Computed values

r²SCAN+rVV10 run on monoclinic CsInSb [C2/m] finished: energy of formation = -0.55 eV per atom
r2SCAN meta-GGA run on rhombohedral CuAl2Hf2N5 [R-3m] finished: energy of formation = -1.47 eV per atom
r2SCAN meta-GGA run on cubic ytterbium pyrogermanate [Fd-3m] finished: energy of formation = -2.67 eV per atom
r2SCAN meta-GGA run on monoclinic CsRbSc4Hf6N12 [P2/m] finished: energy of formation = -1.82 eV per atom
r²SCANh run on Ba2SrAs2 [P21/c] finished: energy of formation = -1.33 eV per atom
HSEsol run on triclinic Ag15Cd8ZnGe7BSe32 [P1] finished: energy of formation = -0.36 eV per atom
r2SCAN meta-GGA run on V3Mn5Si16 [I4/mmm] finished: energy of formation = -0.29 eV per atom
r2SCAN meta-GGA run on rhombohedral cesium hexafluoroantimonate [R-3] finished: energy of formation = -2.80 eV per atom
r2SCAN meta-GGA run on monoclinic B3As2P [Cc] finished: energy of formation = -0.22 eV per atom
r2SCAN meta-GGA run on Mg2GeO4 [Fd-3m] finished: energy of formation = -2.58 eV per atom
HSEsol run on monoclinic Sr7AuSc16Se32 [C2/m] finished: energy of formation = -1.95 eV per atom
r²SCAN+rVV10 run on orthorhombic K2MgSe2 [Ibam] finished: energy of formation = -1.46 eV per atom
r2SCAN meta-GGA run on CuMg2InTe4 [I-42m] finished: energy of formation = -0.69 eV per atom
r2SCAN meta-GGA run on orthorhombic TaNbC [Pca2_1] finished: energy of formation = -0.61 eV per atom
r2SCAN meta-GGA run on YMnTi2O6 [P42/nmc] finished: energy of formation = -3.18 eV per atom
r2SCAN meta-GGA run on Fe8BeBAs4 [I422] finished: energy of formation = -0.10 eV per atom
HSE06 hybrid DFT run on rhombohedral calcium magnesium tungstate [R3] finished: energy of formation = -2.78 eV per atom
r2SCAN meta-GGA run on orthorhombic Zr2Fe2GeSi [Pmn2_1] finished: energy of formation = -0.66 eV per atom
r²SCAN+U run on rhombohedral KMoO2 [R-3m] finished: energy of formation = -1.92 eV per atom
r2SCAN meta-GGA run on orthorhombic Co6B2As [Immm] finished: energy of formation = -0.06 eV per atom
r²SCAN+rVV10 run on monoclinic zinc phosphorus trisulfide [C2/m] finished: energy of formation = -0.53 eV per atom
r²SCAN+rVV10 run on cubic KNaHgTe [F-43m] finished: energy of formation = -0.81 eV per atom
HSE06+D3 run on hexagonal cesium oxide [P6_3/mmc] finished: energy of formation = -1.01 eV per atom [experiment: Cs2O (R-3m): formation enthalpy -345.9 kJ/mol (298 K, thermochemical tables)]
r2SCAN meta-GGA run on monoclinic Rb2ZrTe3 [P2_1/c] finished: energy of formation = -1.23 eV per atom